Simulation summary

According to AM05, KSr2Nb3O10 [P4/mmm, #123] (remark: doubtful) has a harmonic average of the effective mass of holes over crystal directions of 2.172 m0. At the DFT (r2SCAN) level, silver sulphide [P212121, #19] shows a volume per atom of 18.3 Å^3/atom. In the lab, Ag2S (P21/c) shows a volume of 17.97 Å³/atom (diffraction). According to DFT-PBEsol, Cu2Ag2Zn [I4/mmm, #139] has a calculated band gap E_g of 0.00 eV. At the DFT-PBEsol level, NaAgF2 [R-3m, #166] shows a lowest q = 0 optical phonon frequency ν_opt (minus sign if imaginary) of 91.35 cm-1, a mean high-frequency relative permittivity of 3.259, a long-wavelength index of refraction (isotropic average) of 1.805 and an extraordinary minus ordinary refractive index of -0.235. At the DFT-PBEsol level, Sc2N [I41/amd, #141] shows a bulk elastic modulus of 119 GPa. According to DFT (r2SCAN), LiAl2S3I [Cm] (remark: without LO-TO splitting) has a maximum zone-center phonon frequency (no LO-TO splitting) of 467 cm-1. At the optB88-vdW level, SrAuAs [P63/mmc, #194] (remark: without LO-TO splitting) shows a maximum zone-center phonon frequency (no LO-TO splitting) of 154 cm-1. According to DFT-PBEsol, AlSb [F-43m] (+1% biaxial strain in the (111) plane) has a strain-induced change in total energy of 1.979 meV atom⁻¹ and an average in-plane normal stress (+ tensile, − compressive) of 1.133 GPa. According to SevenNet-l3i5 (machine-learned potential), Sr2ZnTe2F2 [P-4m2, #115] has a formation energy from the elements of -2.31 eV/atom. At the PET-OMat-S (machine-learned potential) level, ZnCd2C3N6 [C2/m, #12] shows a volume per atom of 12.8 Å^3/atom. At the DFT-PBEsol level, GaAl4N5 [Imm2, #44] (uniaxially strained by -0.5% along [100]) shows a calculated E_g^dir of 3.074 eV. According to SevenNet-0 (machine-learned potential), Mg2SiTe3Se [Cm, #8] (remark: doubtful: it relaxed to a cell whose proportions differ from the given one's by over 8%) has a shear sound speed (polycrystalline) of 1.532 km/s and an elastic Debye temperature θ_D of 160.3 K. At the TASK level, CsRbTlInO4 [P2/m, #10] shows an electron effective mass of 0.40 m0. At the SCAN+rVV10 level, CsRb2KS2 [P-4m2] shows an electron effective mass of 0.36 m0. According to hybrid DFT (HSE06), Ga5PAsSb3 [R3m] has a volume per atom of 26.0 Å^3/atom. According to BLYP, Rb4KH5 [R-3m] has a volume per atom of 27.8 Å^3/atom. At the DFT (r2SCAN) level, TaPt [Cmcm, #63] ((010) in-plane biaxial strain of +3%, no out-of-plane cell relaxation) (remark: without LO-TO splitting) shows a maximum zone-center phonon frequency (no LO-TO splitting) of 157 cm-1. According to MACE-MPA-0 (machine-learned potential), Mg2KInS4 [I-42m] has a bulk elastic modulus of 34 GPa. According to hybrid DFT (HSE06), IrSb [P63/mmc, #194] (uniaxially strained by +3.6% along [1-100]) has a volume per atom of 19.4 Å^3/atom. According to PET-OMAD-S (machine-learned potential), CsNbO3 [R3m] has a volume per atom of 14.7 Å^3/atom. Measurements on CsNbO3 (P21/c) find a volume of 18.67 Å³/atom (diffraction). At the hybrid DFT (HSE06) level, yttrium niobate [I41/amd, #141] shows a calculated band gap E_g of 5.77 eV. In the lab, YNbO4 (C2/c) shows an optical gap of 4.4 eV (at an unstated temperature, from Tauc plots of transmittance, on a single crystal). According to SCAN, GeTe3 [P4/mmm, #123] has a formation energy from the elements of 0.04 eV/atom. At the DFT (r2SCAN) level, In2LuAlSe4S2 [P1] shows a harmonic average of the effective mass of holes over crystal directions of 0.737 m0, a highest Gamma-point phonon wavenumber of the calculated cell of 303.2 cm-1 and a mixing enthalpy with respect to R3 In2LuAlS6 and R3 In2LuAlSe6 of 8.671 meV atom⁻¹. At the DFT (r2SCAN) level, cubic CsYbCl3 (uniaxially strained by +2.4% along [110]) shows a calculated band gap E_g of 0.99 eV.